Crystal & Space group & System & Functional & Remark & Theoretical band gap [eV] & lab value \\
\hline
MgNa$_{2}$SnTe$_{4}$ (magnesium sodium tin telluride) & I$\bar{4}$, #82 & on the lattice of MgAg2SnTe4 & HSE & - & 2.43 & - \\
Mg2Hg5Se2Te5 & R3m & - & HSE & - & 0.00 & - \\
kesterite-type CZTSe & - & - & HSE & - & 0.78 & band gap = 1.0 eV (kesterite, approximate value) \\
xenotime-type gadolinium arsenate & - & - & HSE & - & 6.07 & - \\
cyclohexasulfur (sulfur) & - & at 0.5 GPa & HISS & - & 3.79 & S (orthorhombic, Fddd) at ambient pressure: band gap = 2.6 eV \\
BaSr3Te4 & Pm-3m & - & HSE & - & 2.43 & - \\
Na2InBiCl6 & R3 & - & MN15-L & - & 3.29 & - \\
A15 Nb$_{3}$Ir & - & +0.5% biaxial strain in the (001) plane & AM05 & - & 0.00 & unstrained Nb3Ir (Pm-3n): band gap = 0 eV (a metal, no gap) \\
strontium orthoplumbate (Sr$_{2}$PbO$_{4}$) & P2$_{1}$/m, #11 & at 4 GPa & DD-PBE0+SOC & - & 4.07 & Sr2PbO4 (Pbam): optical gap = 1.75 eV (roughly, at room temperature, by diffuse reflectance, on a powder) \\
MgTa2O6 & P42/mnm & -3% biaxial strain in the (001) plane & HSE & - & 4.63 & unstrained MgTa2O6 (P42/mnm): band gap = 4.28 eV (absorption edge in optical transmission) \\
PtGaSi & F-43m & - & HSE & - & 0.00 & - \\
CaZnGe & P4/nmm & - & SCAN+rVV10 & - & 0.00 & - \\
Ca$_{4}$IrRhAg$_{2}$N$_{2}$ & I4/mmm, #139 & - & r²SCAN & - & 0.00 & - \\
NaLiCuPS$_{4}$ & I$\bar{4}$, #82 & +0.8% biaxial strain in the (001) plane & r²SCAN+D3(BJ) & - & 2.11 & - \\
ordered Sr$_{0.25}$Ca$_{0.75}$Te$_{0.5}$S$_{0.5}$ & Cmmm, #65 & - & HSE & - & 2.72 & - \\
Mg$_{4}$Hg$_{2}$Se$_{2}$TeS$_{3}$ & C2, #5 & - & r²SCAN & - & 1.64 & - \\
AgGaSeTe & Cc & at 6 GPa & HSE & - & 1.57 & - \\
ordered Mg$_{0.5}$Hg$_{0.5}$S & R$\bar{3}$m, #166 & at 4 GPa & GW (G0W0 from r²SCAN) & - & 2.67 & - \\
ordered HfGa$_{0.5}$Al$_{0.5}$ & Fm$\bar{3}$m, #225 & - & AM05+SOC & - & 0.00 & - \\
PdNiSi (palladium nickel silicide) & P4$_{2}$/mmc, #131 & - & r²SCAN & - & 0.00 & - \\
MgSnBr6 & R-3 & +3% biaxial strain in the (0001) plane & EV93 & - & 1.51 & - \\
CaCu$_{2}$SiSe$_{2}$Te$_{2}$ & C2, #5 & - & r²SCAN & - & 1.01 & - \\
potassium fluoroselenite (KSeO$_{2}$F) & P2$_{1}$/m, #11 & +0.8% uniaxial strain along [100] & GW (G0W0 from r²SCAN) & - & 7.12 & - \\
Mn$_{4}$HgSeTe$_{4}$ & I$\bar{4}$, #82 & - & HSE & not the ground state & 1.35 & - \\